Computed values

Pt3Zn5Sn2 (space group P-6m2, no. 187)
functional: r2SCAN
mass per unit volume: 11.16 g/cc
decomposition energy (negative if stable): 18 meV per atom
cohesive energy: 3.56 eV atom⁻¹
DOS at EF: 0.24 per eV per atom

Mo3Ge2 (space group P63/mmc, no. 194)
functional: r2SCAN
mass per unit volume: 9.16 g/cc
decomposition energy (negative if stable): 228 meV per atom
cohesive energy: 4.85 eV atom⁻¹
DOS at EF: 0.68 per eV per atom

Sr4TaP (space group P-3m1, no. 164)
functional: r2SCAN
mass per unit volume: 3.47 g/cc
decomposition energy (negative if stable): 74 meV per atom
cohesive energy: 3.55 eV atom⁻¹
DOS at EF: 0.60 per eV per atom

Nb2Cr3C4 (space group R-3m, no. 166)
functional: r2SCAN
B0: 192 GPa

Mo5O12 (space group Ia-3d, no. 230)
functional: r²SCAN+U
magnetization M: 0.00 μB per atom

Mg3MnCoNi (space group F-43m, no. 216), (1 1 0) surface
functional: r2SCAN
workfunction: 3.33 eV

MgSO4·4H2O (space group P1)
functional: r²SCAN+rVV10
volume per atom: 8.4 Å³ per atom
experimental value: MgH8SO8 (P21/c): volume = 8.84 Å³/atom (diffraction)

K2Ge2Te3 (space group P213, no. 198)
functional: r²SCAN+rVV10
volume per atom: 34.4 Å³ per atom